Task: estimate the DFT-PBEsol result for RbKAgAs in P2$_1$/m (remark: without LO-TO splitting).
Answer: highest phonon wavenumber at q = 0 (without LO–TO splitting) 226 cm⁻¹

Task: estimate the rVV10 result for ScBiSb$_2$Se$_2$Te$_4$ in Pm (remark: without LO-TO splitting).
Answer: highest phonon wavenumber at q = 0 (without LO–TO splitting) 210 cm⁻¹

Task: estimate the DFT-PBEsol result for MgZn$_2$S$_3$ in P3m1 (remark: without LO-TO splitting).
Answer: highest phonon wavenumber at q = 0 (without LO–TO splitting) 379 cm⁻¹

Q: What does MACE-MPA-0 (machine-learned potential) give for GaAl$_3$N$_2$P$_2$ in P3m1 (biaxially strained by +4.5% in the (0001) plane) (remark: without LO-TO splitting)?
A: The highest phonon wavenumber at q = 0 (without LO–TO splitting) is 650 cm⁻¹.

Q: What does DFT-PBEsol give for Rb$_2$MnCl$_5$Br in I4mm (remark: without LO-TO splitting)?
A: The highest phonon wavenumber at q = 0 (without LO–TO splitting) is 341 cm⁻¹.

Task: estimate the optB88-vdW result for ScLiSe2 in R3m (remark: without LO-TO splitting).
Answer: highest phonon wavenumber at q = 0 (without LO–TO splitting) 424 cm⁻¹

Task: estimate the DFT-PBEsol result for CdHg$_2$Zn$_2$Te$_5$ in R3m (remark: without LO-TO splitting).
Answer: highest phonon wavenumber at q = 0 (without LO–TO splitting) 182 cm⁻¹

Q: What does hybrid DFT (HSE06) give for EuAl$_2$GaSi in I4mm (remark: without LO-TO splitting)?
A: The highest phonon wavenumber at q = 0 (without LO–TO splitting) is 338 cm⁻¹.

Task: estimate the PET-OMat-S (machine-learned potential) result for ordered In$_{0.25}$Al$_{0.75}$Sb in P3m1 (remark: without LO-TO splitting).
Answer: highest phonon wavenumber at q = 0 (without LO–TO splitting) 308 cm⁻¹

Q: What does DFT-PBEsol give for CdTlSbTe in R3m (remark: without LO-TO splitting)?
A: The highest phonon wavenumber at q = 0 (without LO–TO splitting) is 150 cm⁻¹.

Task: estimate the DFT (r2SCAN) result for CaRuO$_4$ in I4$_1$/a (biaxially strained by -1% in the (001) plane) (remark: without LO-TO splitting).
Answer: highest phonon wavenumber at q = 0 (without LO–TO splitting) 840 cm⁻¹

Q: What does DFT (r2SCAN) give for LaYCN$_2$O$_2$ in P3m1 (remark: without LO-TO splitting)?
A: The highest phonon wavenumber at q = 0 (without LO–TO splitting) is 2113 cm⁻¹.

Task: estimate the DFT (LDA) result for Bi2S3 in P21/c (remark: without LO-TO splitting).
Answer: highest phonon wavenumber at q = 0 (without LO–TO splitting) 289 cm⁻¹

Q: What does DFT-PBEsol give for InGa4P4Sb in R3m (remark: without LO-TO splitting)?
A: The highest phonon wavenumber at q = 0 (without LO–TO splitting) is 365 cm⁻¹.

Experiment gives unstrained GeTe (rhombohedral ferroelectric, R3m) a highest zone-centre phonon of 127 cm⁻¹ (Raman scattering).
Task: estimate the DFT (LDA) result for alpha-GeTe in R3m (+1% uniaxial strain along [1-100]) (remark: without LO-TO splitting).
Answer: highest phonon wavenumber at q = 0 (without LO–TO splitting) 134 cm⁻¹

Task: estimate the HSE12 result for ZnTlAlSeTe3 in P1 (remark: without LO-TO splitting).
Answer: highest phonon wavenumber at q = 0 (without LO–TO splitting) 340 cm⁻¹

Task: estimate the DFT (r2SCAN) result for CaMnS2O8 in C2/m (remark: without LO-TO splitting).
Answer: highest phonon wavenumber at q = 0 (without LO–TO splitting) 1239 cm⁻¹

Task: estimate the DFT-PBEsol result for Ba$_3$SnS$_4$ in Pmm2 (under 6 GPa pressure) (remark: without LO-TO splitting).
Answer: highest phonon wavenumber at q = 0 (without LO–TO splitting) 283 cm⁻¹

Q: What does Stillinger-Weber (force field) give for HgZn$_4$SSe$_4$ in R3m (biaxially strained by -0.5% in the (10$\bar{1}$0) plane) (remark: without LO-TO splitting)?
A: The highest phonon wavenumber at q = 0 (without LO–TO splitting) is 433 cm⁻¹.

Q: What does PET-OMat-S (machine-learned potential) give for AgFeSb in P4/nmm (remark: without LO-TO splitting)?
A: The highest phonon wavenumber at q = 0 (without LO–TO splitting) is 218 cm⁻¹.

Task: estimate the MACE-MPA-0 (machine-learned potential) result for SnSi$_5$ in P3m1 (remark: without LO-TO splitting).
Answer: highest phonon wavenumber at q = 0 (without LO–TO splitting) 418 cm⁻¹

Task: estimate the MACE-MPA-0 (machine-learned potential) result for ordered CdS$_{0.8}$Te$_{0.2}$ in R3m (remark: without LO-TO splitting).
Answer: highest phonon wavenumber at q = 0 (without LO–TO splitting) 269 cm⁻¹

Task: estimate the optB88-vdW result for Sn$_2$PtSSe$_5$ in P3m1 (remark: without LO-TO splitting).
Answer: highest phonon wavenumber at q = 0 (without LO–TO splitting) 287 cm⁻¹

Task: estimate the DFT (LDA) result for bcc SF$_6$ in Im$\bar{3}$m (under 8 GPa pressure) (remark: without LO-TO splitting).
Answer: highest phonon wavenumber at q = 0 (without LO–TO splitting) 913 cm⁻¹

Task: estimate the PET-OMat-S+D3(BJ) (machine-learned potential) result for MgCdSTe in P3m1 (remark: without LO-TO splitting).
Answer: highest phonon wavenumber at q = 0 (without LO–TO splitting) 352 cm⁻¹

Task: estimate the PET-OMAD-S+D3(BJ) (machine-learned potential) result for ordered WS$_{0.75}$Se$_{1.25}$ in P3m1 (remark: without LO-TO splitting).
Answer: highest phonon wavenumber at q = 0 (without LO–TO splitting) 420 cm⁻¹

Q: What does r2SCAN+D3(BJ)-ATM give for Li$_3$SbS$_4$ in I$\bar{4}$2m (remark: without LO-TO splitting)?
A: The highest phonon wavenumber at q = 0 (without LO–TO splitting) is 397 cm⁻¹.

Task: estimate the DFT-PBEsol result for BeZnTe$_2$ in R3m (biaxially strained by +3% in the (0001) plane) (remark: without LO-TO splitting).
Answer: highest phonon wavenumber at q = 0 (without LO–TO splitting) 462 cm⁻¹

Task: estimate the PET-OMat-S (machine-learned potential) result for AgCuGa$_2$O$_4$ in P$\bar{6}$m2 (biaxially strained by -1.2% in the (0001) plane) (remark: without LO-TO splitting).
Answer: highest phonon wavenumber at q = 0 (without LO–TO splitting) 702 cm⁻¹

Q: What does DFT-PBEsol give for MgCd$_2$HgSe$_4$ in I$\bar{4}$2m (biaxially strained by -2.4% in the (001) plane) (remark: without LO-TO splitting)?
A: The highest phonon wavenumber at q = 0 (without LO–TO splitting) is 293 cm⁻¹.

Task: estimate the vdW-DF-cx result for TiTaGaAl in Pmmm (remark: without LO-TO splitting).
Answer: highest phonon wavenumber at q = 0 (without LO–TO splitting) 333 cm⁻¹

Experiment gives Nb2O5 (C2/m) a highest zone-centre phonon of 995 cm⁻¹ (N, 298 K).
Q: What does r2SCAN+D3(BJ)-ATM give for R-Nb$_2$O$_5$ (remark: without LO-TO splitting)?
A: The highest phonon wavenumber at q = 0 (without LO–TO splitting) is 830 cm⁻¹.